Crystal; Symmetry; Theory; Computed band gap [eV]; lab value
Nb3O7F; No. 8; HSE06; 3.89; Nb3O7F (Cmmm): band gap = 3.39 eV (powder, UV-Vis diffuse reflectance)
C16H20Cu2MgN2O22; No. 2; r2SCAN+rVV10; 1.92; -
rubidium calcium beryllium selenide (Rb2CaBe2Se4); No. 12; HSE06; 3.31; -
rubidium magnesium indium chloride (RbMgInCl6); No. 149; HSE06; 5.33; -